Calculated properties

1. baddeleyite-type HfO2: HSE06@PBE theoretical minimum vertical band gap 5.949 eV [experiment: smallest direct gap = 5.61 eV (monoclinic, powder, 300 K, diffuse reflectance)]
2. W2S3Se in Cm, (100) in-plane biaxial strain of +2.4%, no out-of-plane cell relaxation: GFN1-xTB (tight binding) (remark: doubtful: it relaxed to a cell whose proportions differ from the given one's by over 8%) theoretical minimum vertical band gap 1.795 eV
3. MoW2Se6 in P-6m2, at a pressure of 0.5 GPa: r²SCAN+D3(BJ) theoretical minimum vertical band gap 1.365 eV
4. InAuS2 in P4_2/m: HSE06 theoretical minimum vertical band gap 4.179 eV, G_VRH 4.37 GPa, E_VRH 10.91 GPa, C11 10.64 GPa, C12 -0.87 GPa, C13 3.48 GPa
5. Bi2SO5 in P1, at a pressure of 7.5 GPa: PBEsol+D3(BJ) theoretical minimum vertical band gap 2.828 eV
6. Zn2Hg2CdS5 in C222_1, in the unit cell of MgHg2Zn2S5: HSE12s theoretical minimum vertical band gap 1.645 eV
7. GaAl3P2Sb2 in Cm, +2% biaxial strain in the (001) plane: HSE06 theoretical minimum vertical band gap 0.850 eV, energy relative to the unstrained structure 7.788 meV per atom, half-trace of the in-plane stress tensor (compression negative) 2.490 GPa
8. Ba2La2O5 in P21/c, +1.5% biaxial strain in the (001) plane: HSE06 theoretical minimum vertical band gap 5.290 eV
9. AlIn3P3As in Amm2: evGW0@r²SCAN theoretical minimum vertical band gap 1.542 eV
10. Au2BaSiS3Se in P1, in the unit cell of BaAg2SiS3Se: HSE06 theoretical minimum vertical band gap 1.387 eV, median optical transition energy 5.895 eV
11. MoW3S8 in P-6m2: HSE06+D3(BJ) theoretical minimum vertical band gap 1.920 eV [experiment: Mo0.25W0.75S2 (alloy, P63/mmc): optical gap = 1.9 eV (1 layer, reflectance contrast at room temperature)]
12. ZrSn2S6 in P-31m: HSE06 theoretical minimum vertical band gap 1.671 eV
13. Al8P5Bi3 in Amm2: LDA theoretical minimum vertical band gap 0.304 eV
14. HgZnSe2 in P2_1/m, in the unit cell of ZnHgS2: rev-vdW-DF2 theoretical minimum vertical band gap 0.202 eV
15. KCoC4O4 in I-4: DD-PBE0 theoretical minimum vertical band gap 6.869 eV
16. Cd2Bi2O7 in C2/m: MS2 (remark: doubtful: the gap is so narrow that the bands may be crossed or inverted) theoretical minimum vertical band gap 0.462 eV
17. Hg2PbS3 in Cc: HSE06 theoretical minimum vertical band gap 2.169 eV, median optical transition energy 4.986 eV
18. SeO2Cl2 in Fdd2: r²SCAN+rVV10 theoretical minimum vertical band gap 2.866 eV
19. Rh2MnS4 in Fd-3m: GW (G0W0 from HSE06) theoretical minimum vertical band gap 1.886 eV
20. AlGa2As3 in I-4m2, (001) biaxial strain, ε = -2.4%: r2SCAN theoretical minimum vertical band gap 1.494 eV
21. SrO6Br2 in C2/c, on the lattice of BaO6Br2: HSE06 theoretical minimum vertical band gap 6.212 eV
22. Al2In3PSb4 in Cm, sheared by +1.5% between the [010] and [001] axes: r2SCAN theoretical minimum vertical band gap 0.575 eV
23. Lu2Pb2O5 in P4/mmm, in the unit cell of Ba2Lu2O5: WC theoretical minimum vertical band gap 0.466 eV
24. Pb2ZrCaO6 in F-43m: HSE06 theoretical minimum vertical band gap 4.188 eV, median optical transition energy 8.059 eV